Calculated properties

* AlGaSbAs (No. 6), 1:1 superlattice: LAK hole effective mass m_h* harmonically averaged over directions 0.145 m_0
* WMoGe2Si2 (No. 12), 2:2 superlattice: LDA density of states within about 0.4 eV of the Fermi energy 0.186 states/eV per atom
* ZnCdSSe (No. 156): PBEsol V/N 23.6 Å3/atom
* GaInSeTe, two-dimensional crystal, two monolayers stacked with a 180° twist, tellurium above selenium: optB88-vdW (remark: doubtful) conduction band minimum below the vacuum level 4.92 eV
* ZrHf2CN2 (No. 156): PBE theoretical electronic band gap 0.00 eV
* orthorhombic platinum silicide: PBEsol V/N 14.9 Å3/atom [expt.: volume 14.79 Å³/atom (diffraction)]
* ordered PtGe0.5Si0.5 (No. 31): PBE (remark: doubtful: it includes the strain energy of another functional's geometry) formation energy -0.56 eV/atom
* Ni6FePt (Fm-3m), 1 + 1 superlattice: PET-OMat-S (machine-learned potential) V/N 11.6 Å3/atom
* ZnAuCo2 (No. 12): LDA density of states within about 0.4 eV of the Fermi energy 1.125 states/eV per atom, electron spin polarization in an energy window around E_F -58.10 %, largest single-site spin moment (m_max) 1.356 Bohr magnetons
* Sb2SeTe2, two-dimensional crystal, two monolayers in the same orientation, tellurium above tellurium: HSE06@PBE (remark: doubtful) conduction band minimum below the vacuum level 4.73 eV
* Ga3As2Bi (No. 119): PBEsol formation energy -0.15 eV/atom
* ordered In0.5Ga0.5Se, two-dimensional crystal: PBEsol+D3(BJ) (remark: doubtful) conduction band minimum below the vacuum level 4.31 eV